formula & symmetry & case & method & remark & result & experiment \\
\hline
rhombohedral MgCaP$_{2}$Se$_{6}$ & R3 & sheet, 1L nanosheet & MGGAC & - & electron effective mass 0.47 m_e & - \\
rhombohedral Cu$_{3}$Ca & R$\bar{3}$m & - & optB88-vdW & - & V/N 18.2 Å3/atom & - \\
orthorhombic PdGeS & Pca2$_{1}$ & point defect $\mathrm{V_{Ge}}$ (q = 0), 24-atom host supercell & DFT (r2SCAN) & - & calculated HOMO-LUMO gap 0.000 eV & - \\
ZrTiGe4O12 & C2 & neutral Li interstitial, 36-atom cell, from the pure elements & SCAN+rVV10 & doubtful: it includes the strain energy of another functional's geometry & formation energy -1.85 eV & - \\
trigonal Mo$_{3}$Ta$_{2}$C$_{2}$N$_{3}$ & P3m1 & point defect $\mathrm{Nb_{Mo}}$ (site 1 of 3), substituted fraction x = 1/12 & HISS & - & density of states within about 0.4 eV of the Fermi energy 0.118 states/eV per atom & - \\
rhombohedral Au$_{3}$Ba$_{4}$ & R$\bar{3}$m & - & r2SCAN+rVV10 & - & density of states within about 0.2 eV of the Fermi energy 0.774 states/eV per atom & - \\
tetragonal AlFeRu$_{2}$ & P4/mmm & - & DFT (PBEsol) & - & density of states within about 0.4 eV of the Fermi energy 0.711 states/eV per atom; spin polarization near E$_{F}$ -1.18 %; largest single-site spin moment (m$_{max}$) 2.514 μ_B & - \\
orthorhombic Al$_{4}$CuRu$_{3}$ & Pmmm & point defect $\mathrm{Pb_{Al}}$ (next to 6 Al and 8 Ru), substituted fraction x = 1/16 & HSEsol & - & density of states within about 0.4 eV of the Fermi energy 0.175 states/eV per atom & - \\
orthorhombic TiCdO$_{3}$ & Pmc2$_{1}$ & substitutional vanadium on the Ti site, substituted fraction x = 1/8 & DFT (r2SCAN) & - & lattice parameter a 7.609 Å; b 5.319 Å; lattice parameter c 5.427 Å; doped-site bond distance d$_{avg}$, averaged over the 6 nearest neighbours 1.953 Å; change in cell volume per atom -0.333 % & - \\
BaTeSe2 & C2/c & neutral Te-on-Se antisite, 32-atom cell, from the pure elements & WC & doubtful: it includes the strain energy of another functional's geometry & formation energy 0.39 eV & - \\
tetragonal Pt$_{4}$Rh$_{4}$W & I4/mmm & - & DFT (r2SCAN) & - & V/N 14.6 Å3/atom & - \\
monoclinic Bi$_{2}$MnSr & C2 & point defect $\mathrm{V_{Bi}}$ (q = 0) (8-fold site), 32-atom simulation cell, with respect to the elemental phases & DFT (r2SCAN) & doubtful: it includes the strain energy of another functional's geometry & formation energy 0.82 eV & - \\
tetragonal ordered Ag$_{2}$Te$_{0.5}$Se$_{2.5}$ & I4/m & - & LAK & - & calculated E$_{gap}$ 0.00 eV & - \\
(110)-oriented tetragonal GaZn$_{4}$Au surface & P4/mmm & slab thickness = 7.3 Å & hybrid DFT (HSE06) & - & calculated E$_{gap}$ 0.00 eV & - \\
RbCaCl3 & R3c & (11-20) surface, 15.1 Å film & BEEF-vdW & - & valence band maximum below the vacuum level 7.38 eV & - \\
(001)-oriented rutile-type PdF$_{2}$ surface & - & slab thickness = 5.2 Å & DFT (PBEsol) & - & density of states within about 0.2 eV of the Fermi energy 0.894 states/eV per atom & - \\
trigonal PtSeTe & P3m1 & point defect $\mathrm{V_{Se}}$ (q = 0) (site 2 of 4), 36-atom host supercell & WC & - & density of states within about 0.4 eV of the Fermi energy 0.398 states/eV per atom & - \\
monoclinic ordered Ta$_{0.75}$Nb$_{0.25}$NiSi & Pm & - & DFT (r2SCAN) & - & mean separation ⟨d⟩ between niobium and its 11 closest neighbors 2.744 Å; mean separation ⟨d⟩ between tantalum and its 11 closest neighbors 2.739 Å & - \\
orthorhombic VCu$_{2}$RbS$_{4}$ & Ama2 & point defect $\mathrm{Tl_{Rb}}$, substituted fraction x = 1/4 & DSH & - & calculated maximum gap around the Fermi energy 3.220 eV; calculated HOMO-LUMO gap 3.220 eV & undoped VCu2RbS4 (Ama2): band gap = 1.45 eV (optical measurement) \\
LiAlTe2 & I-42d & - & r2SCAN+D3(BJ) & - & electron effective mass 0.38 m_e & - \\
cubic Mn$_{23}$C$_{6}$ & Fm$\bar{3}$m & point defect $\mathrm{Re_{Mn}}$ (12-fold site), substituted fraction x = 1/23 & DFT (r2SCAN) & doubtful & ΔE$_{sub}$ 0.96 eV & - \\
monoclinic Ge$_{5}$Si$_{7}$ & P2 & - & r2SCAN+rVV10 & - & calculated maximum gap around the Fermi energy 0.684 eV; calculated HOMO-LUMO gap 0.684 eV & - \\
rhombohedral In$_{7}$P$_{2}$As$_{4}$Sb & R3m & point defect $\mathrm{V_{In}}$ (q = 0) (site 1 of 7), 42-atom host supercell & HISS & doubtful: the moment doesn't fit the electron count, so bands are partly filled on this k-mesh & calculated HOMO-LUMO gap 0.000 eV; net spin magnetic moment per cell 2 μ_B; largest single-site spin moment (m$_{max}$) 0.520 μ_B & - \\
tetragonal Ru$_{4}$W & I4/m & - & PET-OMat-S (machine-learned potential) & - & K$_{0}$ 286 GPa & - \\